| Formula | Symmetry | System | measured | Theory | Remark | Result |
|---|---|---|---|---|---|---|
| Pb2Cd6Se5Te3 | P1 | neutral Se vacancy (site 2 of 5), 32-atom cell, from the pure elements | - | GAM | doubtful: it includes the strain energy of another functional's geometry | defect formation energy 1.84 eV |
| Ta$_3$ZrCa$_3$N$_8$ | R-3m | neutral point defect Vac$_{\mathrm{Ca}}$, 30-atom cell | - | DFT-r2SCAN | - | mean outward shift of the defect site's first shell of neighbours 0.077 Å; largest shift of a host atom 0.257 Å |
| dititanium carbide | I4$_1$/amd | point defect Au$_{\mathrm{Ti}}$, 1 in 16 | - | DFT-HSE06 | - | density of states within about 0.4 eV of the Fermi level 0.457 states/eV per atom |
| Mo$_2$RuVO$_{10}$ | P4 | neutral point defect Va$_{\mathrm{Mo}}$, 28-atom cell | - | DFT-HSE06 | - | density of states within about 0.4 eV of the Fermi level 0.066 states/eV per atom; spin polarisation near the Fermi level 30.14 %; net spin moment of the cell 2.004 μB; largest spin moment on one atom 0.456 μB |
| 1T-tantalum ditelluride | P-3m1 | 2D form, 1 layer | bulk TaTe2 (C2/m): band gap 0 eV (metallic, no gap) | rVV10 | - | computed band gap 0.00 eV |
| SnTaO3 | C2 | As substituting for O (site 3 of 3), 5.56% As | - | DFT-PBEsol | - | computed gap between filled and empty levels 0.000 eV |
| Nb3Cu2 | I4/mmm | (110) surface, 6.9 Å film | - | DFT-r2SCAN | - | work function 4.54 eV |
| TaMoRu3Pt3 | P-6m2 | Ag substituting for Ru, 1 in 9 | - | DFT-r2SCAN | - | substitution energy 1.15 eV |
| MnTi$_2$S$_6$ | C2/m | - | - | DFT-HSE06 | doubtful: it includes the strain energy of another functional's geometry | energy of formation -1.15 eV/atom |
| palmierite-type Ba3Nb2O8 | R-3m | Sr substituting for Ba (4-fold site), 1 in 6 | - | DFT-PBEsol | - | computed widest gap near the Fermi level 4.482 eV; computed gap between filled and empty levels 4.482 eV |
| RhMoTaTi | F-43m | point defect Fe$_{\mathrm{Mo}}$, 1 in 8 | - | DFT-PBEsol | - | lattice constant a 6.242 Å; mean distance from the doped site to its 8 nearest neighbours 2.680 Å; change in volume per atom -0.765 % |
| MoBr$_2$Cl$_2$ | C2/m | - | - | rVV10 | - | net moment 0.20 μB/atom |
| Cd7ZnS8 | Imm2 | neutral Cd vacancy (site 2 of 4), 32-atom cell, from the pure elements | - | DFT-HSE06 | doubtful: it includes the strain energy of another functional's geometry | defect formation energy 3.50 eV |
| ordered Au$_2$Si$_{0.5}$Ge$_{0.5}$O$_3$ | P1 | - | - | evGW0@PBEsol | - | computed band gap 2.14 eV |
| CuAgSrSi$_2$ | I-4m2 | point defect Zn$_{\mathrm{Si}}$, 1 in 10 | - | r²SCAN+rVV10+SOC | doubtful: it includes the strain energy of another functional's geometry | substitution energy 0.57 eV |
| Rb2CdF2Cl2 | I4/mmm | (100) surface, 6.9 Å film | - | DFT (LDA) | - | electron affinity 2.60 eV |
| NiZrGe | P6$_3$mc | (10-10) slab, 14.1 Å film | - | DFT-HSE06 | doubtful: it includes the strain energy of another functional's geometry | surface energy 2.37 J/m2 |
| MgCo5Ga4 | P4/mmm | - | - | DFT-PBEsol | - | density of states within about 0.2 eV of the Fermi level 0.401 states/eV per atom |
| BPSe$_4$ | I-4 | (1 0 0) slab, 5.6 Å film | - | DFT-r2SCAN | - | electron affinity 4.27 eV |
| BaSrAg8Zn2 | P-6m2 | - | - | MACE-MPA-0 (machine-learned potential) | - | elastic constant C44 19.14 GPa; highest zone-centre vibration of the computed cell 165.2 cm⁻¹; energy of mixing from SrAg4Zn and BaAg4Zn in the P-6m2 structure 0.507 meV/atom; Poisson's ratio (Hill average) 0.333; longitudinal speed of sound in a polycrystal 3.189 km/s; transverse speed of sound in a polycrystal 1.596 km/s |
| Ga$_3$NAs$_2$ | C222$_1$ | point defect Ge$_{\mathrm{Ga}}$ (next to 2 N), 1 in 12 | - | DFT (LDA) | doubtful: it includes the strain energy of another functional's geometry | substitution energy 1.37 eV |
| IrNb | Pmma | - | - | TM | - | density of states within about 0.4 eV of the Fermi level 0.866 states/eV per atom |
| W$_6$Ta | I4/mmm | (0 0 1) slab, 11.1 Å film | - | DFT-r2SCAN | - | density of states within about 0.2 eV of the Fermi level 0.980 states/eV per atom |
| BiLiSrTe$_3$ | P2$_1$/m | - | - | SOGGA | - | mean electron mass 0.19 m_e |
| InBiSb$_2$Se$_6$ | Cm | 2D form, 2 layers | - | HSEsol | doubtful | ionization energy 5.61 eV |
| ZrMg$_{14}$Ca | P-6m2 | neutral point defect Ca$_{\mathrm{Mg}}$ (next to 2 Ca and 10 Mg), 32-atom cell | - | rSCAN | - | density of states within about 0.4 eV of the Fermi level 0.527 states/eV per atom |
| ordered Hg$_{0.5}$Zn$_{0.5}$Se$_{0.5}$Te$_{0.5}$ | Pmn2$_1$ | (1 1 0) slab, 7.7 Å film | - | N12-SX | doubtful: this k-mesh is coarse for a metal | ionization energy 5.72 eV |
| Pt3Ni4 | Immm | (010) surface, 5.4 Å film | - | MEAM (force field) | - | surface energy 2.01 J/m2 |
| AgSrSi | I-4m2 | point defect Pd$_{\mathrm{Ag}}$, 1 in 10 | - | DFT-PBEsol | - | density of states within about 0.4 eV of the Fermi level 0.543 states/eV per atom |
| MgRh2Al | P4/mmm | (110) surface, 8.5 Å film | - | SCAN+rVV10 | - | work function 4.56 eV |
| La3PtTe2 | I4/mmm | (100) surface, 8.9 Å film | - | TM | - | work function 3.05 eV |
| WV | Imma | (0 0 1) slab, 13.0 Å film | - | DFT-r2SCAN | - | surface energy 3.16 J/m2 |